| crystal | symmetry | case | method | remark | result | lab value |
|---|---|---|---|---|---|---|
| MgCuO₂ | P-6m2 | - | DFT (LDA) | doubtful | lowest optical phonon at the zone centre (negative if imaginary) 235.2 cm⁻¹ | - |
| SnPtS2Se2 | - | sheet, +0.5% uniaxial strain in its plane, at right angles to a shortest lattice vector | rev-vdW-DF2 | - | electron effective mass 0.50 electron masses | - |
| zinc-blende AlAs | F-43m | +1.5% shear strain between [001] and [110] | mBJ | doubtful | electron effective mass 0.36 electron masses | unstrained AlAs (zinc blende, F-43m): electron mass 0.71 m_e (density-of-states) |
| ordered Ga₀.₅In₀.₅P₀.₅Sb₀.₅ | R3m | +1.6% strain applied along the [0001] axis | LAK | - | energy relative to the unstrained cell 2.339 meV/atom; uniaxial stress, positive in tension 1.663 GPa | - |
| CdI2-type MgBr₂ | - | - | PBE+D3(BJ) | - | lowest optical phonon at the zone centre (negative if imaginary) 93.35 cm⁻¹; mean electronic relative permittivity 3.433; long-wavelength refractive index (mean over directions) 1.853 | - |
| NaPt₃C | P6/mmm | - | DFT (r2SCAN) | - | formation energy 0.0 eV per atom | - |
| ordered Mo₀.₇₅W₀.₂₅S₂ | Pmm2 | (010)-plane biaxial strain: -0.8% | HSE06@PBE | - | calculated band gap 1.3 eV | - |
| GaSe | - | sheet | PBE+D4 | without LO-TO splitting | highest zone-center phonon 307 cm⁻¹ | - |
| Mg₃Se₂Te | P3m1 | - | mBJ | - | calculated smallest direct gap 2.854 eV | - |
| WTaIrPt | Pmm2 | P = 4 GPa | DFT-PBE | - | density of states within about 0.2 eV of the Fermi level 0.676 states/eV per atom; mean Fermi velocity 4.145 10⁵ m/s | - |
| Ge3Si5 | Amm2 | +4.5% biaxial strain in the (001) plane | GFN1-xTB (tight binding) | - | volume 24 Å³ per atom | - |
| ordered Na₀.₅Li₀.₅VSe₂ | P2/m | -0.75% strain applied along the [001] axis | DFT-PBEsol | - | calculated band gap 0.0 eV | - |
| ordered Ga₀.₂₅Al₀.₇₅P₀.₂₅Sb₀.₂₅As₀.₅ | Amm2 | - | HSE06@PBE | - | calculated smallest direct gap 1.345 eV | - |
| TiMoSe₄ | P-6m2 | +1.5% [0001] uniaxial strain, lateral dimensions fixed | DFT (r2SCAN) | - | calculated band gap 0.0 eV | - |
| Hf₅SiN₈ | R-3m | - | PET-MAD-S 1.6 (machine-learned potential) | - | elastic constant C44 71.71 GPa; Poisson's ratio (Hill average) 0.309; longitudinal speed of sound in a polycrystal 5.860 km/s; transverse speed of sound in a polycrystal 3.078 km/s; elastic Debye temperature 443.8 K | - |
| RuCoNiAl₆ | P-3m1 | (0001)-plane biaxial strain: -1% | PET-OMat-S (machine-learned potential) | - | energy relative to the unstrained cell 1.609 meV/atom; mean in-plane stress, positive in tension -1.667 GPa | - |
| ordered Cs₂Hg₀.₅Cd₀.₅Te | R-3m | - | PET-OMAD-S (machine-learned potential) | - | lowest optical phonon at the zone centre (negative if imaginary) 21.13 cm⁻¹ | - |
| AlB2-type HfB2 | P6/mmm | +1.6% biaxial strain in the (0001) plane | DFT-PBEsol | - | lattice constant a 3.176 Å; lattice constant c 3.419 Å; density 11.13 g/cm³; mean distance to the nearest neighbour 2.058 Å; shortest distance from B to its first shell of neighbours 1.834 Å; longest distance from B to its first shell of neighbours 1.834 Å | unstrained HfB2 (P6/mmm): a = 3.14, c = 3.48 Å (diffraction); unstrained HfB2 (hexagonal, P6/mmm): density 11.19 g/cm³ (theoretical density) |
| ordered W₀.₅Mo₀.₅Ge₀.₅Si₁.₅ | Amm2 | +2% strain applied along the [100] axis | DFT-PBE | - | lattice constant a 4.696 Å; lattice constant b 4.591 Å; lattice constant c 7.945 Å; density 8.467 g/cm³; mean distance to the nearest neighbour 2.616 Å; shortest distance from Mo to its first shell of neighbours 2.643 Å | - |
| MoS₂ | - | 2D sheet, uniaxial strain of +1% parallel to the shortest primitive vector, no Poisson relaxation | DFT-PBEsol | - | calculated smallest direct gap 1.628 eV | - |
| ordered In₀.₁₂₅Ga₀.₇₅Al₀.₁₂₅N | Cm | +1.5% strain applied along the [100] axis | PET-OMAD-S (machine-learned potential) | - | volume 12 Å³ per atom | - |
| Ge₄C | Imma | - | PET-MAD-S 1.6 (machine-learned potential) | - | volume 19 Å³ per atom | - |
| InBPSb | R3m | P = 3 GPa | optB88-vdW | - | elastic constant C13 41.27 GPa; elastic constant C33 187.5 GPa; elastic constant C44 34.00 GPa; Poisson's ratio (Hill average) 0.268; longitudinal speed of sound in a polycrystal 5.157 km/s; transverse speed of sound in a polycrystal 2.901 km/s | - |
| Sr₂NbTiO₆ | P4/mmm | - | rSCAN | - | density of states within about 0.2 eV of the Fermi level 0.198 states/eV per atom | - |